DFT results

According to LDA, cubic ZnSe (under 4 GPa pressure) has a volume per atom of 20.4 Å^3/atom. In experiments on ZnSe (F-43m) at ambient pressure, the volume is 22.55 Å³/atom (diffraction).
At the LDA level, Al2NiRh (space group P4/mmm) shows a formation energy from the elements of -0.89 eV per atom.
At the PBEsol level, ordered Sr2.5Ca0.5NBi (space group I4/mmm) shows a formation energy from the elements of -0.97 eV per atom.
According to PBE0, Cu2O (space group Pn-3m) (-0.5% biaxial strain in the (001) plane) has a calculated electronic band gap of 2.71 eV. Experimentally, unstrained Cu2O (cuprite, Pn-3m) has a band gap of 2.1 eV.
According to LDA, AlB2-type ZrB2 (space group P6/mmm) (under 10 GPa pressure) has a density of states N(E) averaged over approximately E_F ± 0.2 eV of 0.098 states/eV per atom, a G_H of 273.1 GPa, a Young's modulus (Voigt–Reuss–Hill average) of 628.3 GPa, a single-crystal elastic constant C11 of 668.5 GPa, a single-crystal elastic constant C12 of 78.16 GPa and a single-crystal elastic constant C13 of 168.5 GPa. Experiment gives ZrB2 (P6/mmm) at ambient pressure a shear modulus of 221 GPa, a Young's modulus of 450 GPa (ceramic) and a C12 of 56.9 GPa (single crystal, 300 K). Experiment gives ZrB2 (hexagonal, P6/mmm) at ambient pressure a C11 of 568 GPa and a C13 of 121 GPa.
At the PBE+D3(BJ) level, fluorite-type SrCl2 (space group Fm-3m) (under biaxial strain of +2% in the (001) plane) shows a volume per atom of 28.9 Å^3/atom. Experiment gives unstrained SrCl2 (Fm-3m) a volume of 28.30 Å³/atom (diffraction).
At the PBE level, hexagonal diamond Si (under biaxial strain of +3% in the (0001) plane) shows a calculated electronic band gap of 0.41 eV. When unstrained Si (4-layer polytype, P63/mmc) is measured, the band gap is 1.2 eV (optical transmission).
At the PBEsol level, Lu (space group P63/mmc) (at 1.5 GPa) shows a ΔV/V_0 of -2.775 %.
At the r²SCAN level, AlB2-type NbB2 (space group P6/mmm) (+1% uniaxial strain along [11-20]) shows a volume per atom of 9.3 Å^3/atom.
At the PBEsol level, LiYGe (space group P63mc) shows a density of states N(E) averaged over approximately E_F ± 0.2 eV of 0.183 states/eV per atom, a G_H of 57.36 GPa, a Young's modulus (Voigt–Reuss–Hill average) of 133.8 GPa, a single-crystal elastic constant C11 of 145.6 GPa, a single-crystal elastic constant C12 of 27.42 GPa and a single-crystal elastic constant C13 of 36.06 GPa.
According to PBEsol, rock-salt BiY (space group Fm-3m) has a ν (Hill average) of 0.259, a speed of sound (longitudinal, polycrystalline) of 3.586 km/s, a v_t (polycrystal) of 2.044 km/s and a Debye temperature Θ_D from the average sound velocity of 216.9 K.
At the MACE-MPA-0 (machine-learned potential) level, HfSiC2 (space group R3m) (-2% uniaxial strain along [0001]) shows a volume per atom of 13.4 Å^3/atom.